At the GGA-PBEsol level, ScTiP2 (R-3m) shows a theoretical bandgap energy of 0.00 eV. At the r2SCAN+D3(BJ) level, ZrMoS4 (Pm) shows a frequency of the lowest Γ-point optical mode (negative values denote imaginary frequencies) of 114.0 1/cm. According to WC, VPd3 (Pm-3m) (+1.6% biaxial strain in the (111) plane) (remark: not the ground state) has a net magnetic moment μ of 0.31 Bohr magnetons per atom. At the GGA-PBEsol level, SrCaMgAsP (Cmc21) shows a bulk modulus K of 47 GPa. At the GGA-PBEsol level, Nb2FeZn3 (R-3m) shows a mean density of states in a window of roughly ±0.4 eV centred on EF of 0.921 states/eV per atom, a GH of 88.16 GPa, an E_Hill of 224.1 GPa, an elastic stiffness c11 of 268.1 GPa, an elastic stiffness c12 of 99.58 GPa and an elastic stiffness c13 of 113.9 GPa. At the PET-MAD-S 1.6 (machine-learned potential) level, body-centered cubic Nb (-0.75% [001] uniaxial strain) shows a strain energy of 0.312 meV per atom and a uniaxial tensile stress (negative in compression) of -0.653 GPa. According to r²SCAN, Sr3Zn3BiAs2H3 (R3) has a V/N of 19.9 A^3/atom. At the r2SCAN+SOC level, TaGe2 (I4/mmm) shows a theoretical bandgap energy of 0.00 eV. In the lab, TaGe2 (phase not stated) shows a band gap of 0 eV (metallic, no gap). According to HSE, Cu5Si (P-62m) (-1% [11-20] uniaxial strain) has a theoretical bandgap energy of 0.00 eV. At the r²SCAN level, Ir3Ni2 (C2/m) shows a ρ of 18.01 g/cm^3, an average nearest-neighbor distance ⟨dNN⟩ of 2.582 Å, a lattice parameter along the a axis of 8.195 Å, a lattice constant b of 3.710 Å, a c-axis lattice parameter of 5.832 Å and a β angle of the conventional unit cell of 133.8 degrees. According to LAK, ScIrGa (P-6m2) has a V/N of 17.3 A^3/atom. At the rVV10 level, Sn4Te4SSe3 (Cm) shows a mean density of states in a window of roughly ±0.4 eV centred on EF of 0.552 states/eV per atom and a mixing energy relative to Sn4S5Se3 and Sn4Te5Se3 in the P3m1 structure of 14.58 meV per atom. At the PET-MAD-S 1.6 (machine-learned potential) level, GaAlPSb (Pmm2) (+3% biaxial strain in the (010) plane) shows a V/N of 25.6 A^3/atom. According to LDA, LiLaScCd (F-43m) has a mean density of states in a window of roughly ±0.2 eV centred on EF of 1.482 states/eV per atom and a mean carrier speed at the Fermi energy of 2.097 10⁵ m/s. At the HISS level, Ir2Ni (P-3m1) (+2% [11-20] uniaxial strain, lateral dimensions fixed) shows a net magnetic moment μ of 0.35 Bohr magnetons per atom. According to HSE, BaCO3 (R3m) ((0001) in-plane biaxial strain of +1%) has a theoretical bandgap energy of 6.35 eV. According to HSE, NaZr2BiTe2 (R-3m) (at 1.5 GPa) has a mean density of states in a window of roughly ±0.2 eV centred on EF of 0.303 states/eV per atom. According to r2SCAN+D4, LiSb3O4Cl2 (Amm2) (remark: doubtful: it includes the strain energy of another functional's geometry) has an enthalpy of formation of -1.53 eV per atom. According to r²SCAN, Pd (R-3m) has a V/N of 15.0 A^3/atom. Experiment gives Pd (Fm-3m) a volume of 14.75 Å³/atom (diffraction). At the HSE level, Be2Hg2STe3 (Pmm2) ((001) in-plane biaxial strain of -1%) (remark: without LO-TO splitting) shows a highest optical phonon frequency at Γ of 503 1/cm. At the r²SCAN level, Hf2N (P-3m1) shows a basal-plane resistivity scaling figure of merit (ρ0λ) of 12.18 10⁻¹⁶ Ω m² and a ρ0 × λ (∥ c) of 10.77 10⁻¹⁶ Ω m². According to BEEF-vdW, Ba2ZrPdO6 (Fm-3m) (remark: doubtful) has an electron band mass of 0.37 m0. According to PET-OMat-S (machine-learned potential), InAl3Sb4 (Amm2) has a V/N of 31.7 A^3/atom. According to PBEsol+DMFT, MnFePdGa (F-43m) has a theoretical bandgap energy of 0.00 eV.